{"formula": "β-InSe", "sg": "P63/mmc", "case": "sheet, 2 layers", "xc": "HSE06@PBE", "calculated minimum direct band gap [eV]": 1.751, "measured": "bulk InSe (P63/mmc): band gap 1.27 eV (300 K, optical absorption)"}